Calculated properties

* Ra2MgCl6 in Fm-3m: r2SCAN+rVV10 average volume per atom 26 A^3/atom
* ScZrCoPt in F-43m: DFT-r2SCAN average volume per atom 17 A^3/atom
* ScCuAsCl in P-3m1: DFT-r2SCAN enthalpy of formation -1.3 eV atom⁻¹
* CdSiAs2 (cadmium silicon arsenide) in P-42c: DFT-HSE06 average volume per atom 24 A^3/atom
* Sr4NiPdCu2 in Pm: DFT-r2SCAN average volume per atom 31 A^3/atom
* NaCa2MgPd2Cd4 in P4/mbm: DFT-r2SCAN average volume per atom 23 A^3/atom
* LiNb2S4 in P-3m1: linear response in PBEsol electron-phonon coupling strength 0.48
* Hf2Zr3Si5 in Cmcm: PBEsol, quasi-harmonic to first order average linear thermal expansion coefficient at 300 K (PBEsol) 7.4 10⁻⁶/K, mean linear CTE (300–1000 K, PBEsol) 8.1 10⁻⁶/K, average Grüneisen parameter at 300 K (PBEsol) 1.57, thermal pressure coefficient αK_T at 300 K (PBEsol) 3.37 MPa/K
* RbF in F-43m: DFT-r2SCAN theoretical density 2.90 g/cm³, energy relative to competing phases 122 meV/atom, cohesive energy per atom 3.56 eV atom⁻¹ [observed: RbF (Fm-3m): cohesive energy 171 kcal/mol; RbF (rock salt, Fm-3m): density 3.843 g/cm³ (polycrystal)]
* LaAuSb2 in P4/nmm: DFT-PBEsol theoretical density 9.51 g/cm³, N(E_F) 0.35 per eV per atom
* Rb2Li2ZrTe4 in C2/m: r2SCAN, of the electrons alone, at long wavelengths index of refraction (n) 2.664, birefringence Δn 0.732
* MgAg2Sb in Cmcm: DFT-PBEsol transport spin polarization (negative if minority spins dominate) 0.0 %
* AgPbBiSe3 in P3m1: r2SCAN+rVV10 static k value 70
* TcRuAl2 in P4/nmm: a learned potential, on a structure that the potential relaxed and DFT didn't volume of the MLFF-optimized structure without DFT optimization 13.63 A^3/atom, E_f (MLIP energy and geometry, not DFT-relaxed) -0.580 eV atom⁻¹, MLIP energy above competing phases (MLIP-relaxed structure, no DFT relaxation) 17 meV/atom
* Cu2Zr2Te5 in P-3m1, no spin: DFT-r2SCAN enthalpy of formation -0.7 eV atom⁻¹
* ThP2 in I4mm, temperature: 300: Boltzmann equation in PET-MAD, on a structure that the potential relaxed and DFT didn't off-diagonal fraction κ_OD/κ_L at 300 K (phonon Boltzmann transport, MLFF) 1 %, 4-phonon scattering normalised by total scattering for heat-transporting modes at 300 K (phonon Boltzmann equation, MLFF) 5 %, MFP below which phonons contribute 50% of κ_lat at 300 K (ML potential, BTE) 96.2 nm
* Tl2InI3 in Cmmm: r2SCAN+rVV10 enthalpy of formation -0.6 eV atom⁻¹
* LiCaLaSe3 in Imm2: DFT-r2SCAN optical dielectric constant 5.70
* La2Ru2I in P63/mmc: r2SCAN+rVV10 (remark: the magnetic order is undecided) largest local moment 0.66 Bohr magnetons, spontaneous magnetization 0.10 T, magnitude of the spin polarization at the Fermi level 4 %, magnetic energy difference ΔE = E_other − E_FM (lowest-energy other order) 0.0 meV per magnetic atom
* rock-salt yttrium monoxide: PBEsol with the coupling to phonons γ 3.68 mJ/(mol K²)
* Li3IrPd2 in P-6m2: DFT-r2SCAN intrinsic resistivity at 300 K 6 μΩ-cm
* SnCN2 in R-3m: HSE06, on the structure from r2SCAN, of the electrons alone, at long wavelengths HSE06 birefringence 1.105, HSE06 refractive index 2.652
* BaCu2Se2 in Pnma: r2SCAN+rVV10 CBM effective mass 0.38 m_0
* HfNb3GaC3 in R3m: DFT-r2SCAN theoretical density 8.88 g/cm³, N(E_F) 0.459 per eV per atom
* SrZnSi2 in Cmcm: r2SCAN+rVV10 enthalpy of formation -0.4 eV atom⁻¹
* LaAl2Ge2 in P-3m1: anisotropic Eliashberg theory in r2SCAN anisotropic Eliashberg T_c (r2SCAN) 0.2 K
* TcPt2Cd in P4/mmm: a learned potential, which relaxed it where DFT didn't MLIP equilibrium volume V_0 15.44 A^3/atom, formation energy from geometry optimization with a machine learning interatomic potential alone -0.238 eV atom⁻¹, ML-predicted energy above hull at the ML-relaxed geometry 64 meV/atom
* CsBrCl2 in Pnma: DFT-HSE06 calculated direct gap E_g^dir 3.94 eV
* MgGa2Se4 (magnesium gallium selenide) in R-3m: DFT-HSE06 calculated direct gap E_g^dir 1.26 eV [observed: band gap 2.2 eV (290 K, optical absorption)]
* KBF4 (potassium fluoroborate) in I41/amd: DFT-r2SCAN optical dielectric constant 1.76
* Nb2Te3 in C2/m: r2SCAN+rVV10 theoretical density 7.62 g/cm³, energy relative to competing phases 19 meV/atom, cohesive energy per atom 4.75 eV atom⁻¹, N(E_F) 0.41 per eV per atom
* LiSrAlSb2 in I-4m2: r2SCAN+rVV10 magnetic moment 0.0 μ_B/atom